DFT results

| Crystal | Space group | Case | Method | Remark | Cell volume per atom [A^3/atom] | lab value |
|---|---|---|---|---|---|---|
| Ge4 Mo1 Nb1 | No. 12 | - | GAM | - | 15.2 | - |
| tin sesquioxide | No. 12 | - | rVV10 | - | 16.1 | - |
| molybdenum phosphide | No. 187 | biaxial ε_∥ = +2%, (11-20) plane | PET-OMat-S (machine-learned potential) | - | 14.9 | unstrained MoP (P-6m2): volume 14.35 Å³/atom (diffraction) |
| Ba2LaRuO6 | R-3 | -1% uniaxial strain along [11-20] | PET-OMat-S (machine-learned potential) | not the ground state | 16.0 | unstrained Ba2LaRuO6 (P-1): volume 15.59 Å³/atom (diffraction) |